- orthorhombic LaMnSi$_2$ (space group Cmcm), (010) biaxial strain, ε = +2%: r2SCAN meta-GGA DOS within ~0.2 eV of E$_F$ 0.551 states/eV per atom, degree of spin polarisation around E$_F$ -13.15 %, largest local magnetic moment (spin contribution) 3.053 μ_B; vs observed: unstrained LaMnSi2 (Cmcm): ordered moment 2.07 μB (for Mn, 2 K, neutron powder diffraction)
- A15 Mo3Ge (space group Pm-3n): GGA-PBEsol DOS within ~0.2 eV of E$_F$ 0.530 states/eV per atom